spin-polarised G0W0@HSE06 gives monoclinic MoMnY2O6 (space group P2_1/c) (start: HSE06) a separation between the conduction band edge and the lowest unoccupied d level in G₀W₀ starting from HSE06 of 0.00 eV. HSE06 gives orthorhombic Al6Ni7Na3O24 (space group Amm2) a formation energy from the elements of -1.77 eV atom⁻¹. r2SCAN+U predicts that monoclinic TaTiO3 (space group P2_1) has a formation energy from the elements of -2.90 eV atom⁻¹. r2SCAN predicts that alpha-AlF3 (space group R-3c) has a bulk modulus of 47 GPa. Measurements on AlF3 (R-3c) find a bulk modulus of 53.06 GPa (powder, 295 K, diamond-anvil X-ray diffraction). r2SCAN predicts that the (21-30) surface of MgPo (space group P63mc) has a surface energy σ of 0.28 J m⁻². r2SCAN predicts that Th3Ga2S2 (space group R-3m) has a formation energy from the elements of -1.45 eV atom⁻¹. r2SCAN predicts that monoclinic OsSr3LiO6 (space group C2) has a total magnetic moment per atom of 0.00 Bohr magnetons per atom. r2SCAN+rVV10 gives orthorhombic ThSe2 (011) (space group Pnma) a VBM depth below vacuum of 5.74 eV. r2SCAN gives Mn4Si3 (space group R-3) a maximum local magnetic moment of 3.28 Bohr magnetons, a magnetic polarization J of 1.35 T, an abs(P(EF)) of 4 % and a lowest energy among non-FM spin configurations, referenced to FM of 53 meV per magnetic atom. derived from the RPA on formation and cohesion (on r2SCAN's orbitals) gives delafossite ScCuO2 (space group R-3m) a formation energy per oxygen atom in the random phase approximation of -5.27 eV. r2SCAN gives orthorhombic CoP a cell volume per atom of 11.3 Å^3/atom. As measured, it has a volume of 11.66 Å³/atom (diffraction). r2SCAN predicts that triclinic InYBa3Sb4 (space group P-1) has a total magnetic moment per atom of 0.00 Bohr magnetons per atom. r2SCAN predicts that BaNi2Al (space group Cmme) (remark: the magnetic order is undecided) has a total magnetic moment per atom of 0.01 Bohr magnetons per atom. r2SCAN+U predicts that CoVO3 (space group P-1) has a maximum local magnetic moment of 2.53 Bohr magnetons, a magnetic polarization J of 0.00 T and a lowest energy among non-FM spin configurations, referenced to FM of -24 meV per magnetic atom. PBEsol+DMFT at 600 K with a fixed double counting predicts that tetragonal Zn2Fe4Ba3As4P2 (space group I4/mmm) (double counting: fixed, kelvin: 600) has a magnetic-ion PDOS normalized to the total DOS at the poorer DMFT gap edge (0 when the gap is absent or determined by a wide band) of 0.00 %. HSE06 predicts that orthorhombic LaAsSe (space group Pnma) has a calculated Eg of 0.00 eV. r2SCAN gives trigonal Be2MnZrB2 (space group P-3m1) a maximum local magnetic moment of 2.34 Bohr magnetons, a magnetic polarization J of 0.44 T, an abs(P(EF)) of 25 % and a lowest energy among non-FM spin configurations, referenced to FM of 25 meV per magnetic atom. r2SCAN+U predicts that monoclinic AuCo3O6 (space group C2/m) has a formation energy from the elements of -0.93 eV atom⁻¹. r2SCAN predicts that trigonal Rh3F4 (space group P-3) has a cell volume per atom of 12.1 Å^3/atom. r2SCAN predicts that monoclinic RuCrO4 (space group P2_1/c) has a mass per unit volume of 5.92 g/cm³, an energy above the convex hull of competing phases of 13 meV atom⁻¹, an E_coh of 5.21 eV atom⁻¹ and a N(EF) of 0.20 per eV per atom. r2SCAN+rVV10 predicts that triclinic Mo2Se5 (space group P1) has a formation energy from the elements of -0.62 eV atom⁻¹. r2SCAN+U predicts that tetragonal NbCrF6 (space group I4/mmm) has a mass per unit volume of 3.13 g/cm³ and an energy above the convex hull of competing phases of 41 meV atom⁻¹. AFQMC on cohesion (with the RPA's size correction) predicts that monoclinic MoMgLiN3 (space group Cc) has an AFQMC cohesive energy of 4.76 eV atom⁻¹ and a correlation fraction of the cohesive energy (E_coh^corr/E_coh) of 59 %. HSE06 gives orthorhombic TaN2 (space group Pcca) a calculated Eg of 0.00 eV. r2SCAN+U predicts that orthorhombic FeBi3O6 (space group Cmc2_1) has a total magnetic moment per atom of 0.00 Bohr magnetons per atom. HSE06 predicts that tetragonal Tc2OsSr2KO9 (space group I4/mmm) has a calculated direct band gap of 2.16 eV, a mass per unit volume of 6.78 g/cm³ and an energy above the convex hull of competing phases of 3 meV atom⁻¹. r2SCAN+U+rVV10 predicts that monoclinic Sn2CoO6 (space group P2) has a calculated Eg of 1.31 eV. r2SCAN, Reuss's bound at 300 K predicts that monoclinic AlNbTi4 (space group P2_1/m) has a BR (300 K, r2SCAN) of 116.1 GPa. r2SCAN+rVV10 gives Al2RhSe5 (space group R-3m) a formation energy from the elements of -0.64 eV atom⁻¹. r2SCAN+rVV10 predicts that orthorhombic AlZn3As3 (space group C222_1) has a total magnetic moment per atom of 0.00 Bohr magnetons per atom. r2SCAN+U predicts that rhombohedral CrHo3O6 (space group R-3) has an energy gain ΔE of the spin-spiral (SS) state vs. the lowest collinear state of 0.0 meV per magnetic atom, an angular deviation δθ from collinearity for the nearest twisted spin pair in the magnetic spiral of 0.00 deg and a spin rotation per unit length along the spiral propagation direction of 0 ° per nm. HSE06 predicts that tetragonal Fe2GeO5 (space group P4_2/mbc) has a calculated direct band gap of 3.62 eV, a mass per unit volume of 4.94 g/cm³ and an energy above the convex hull of competing phases of 82 meV atom⁻¹.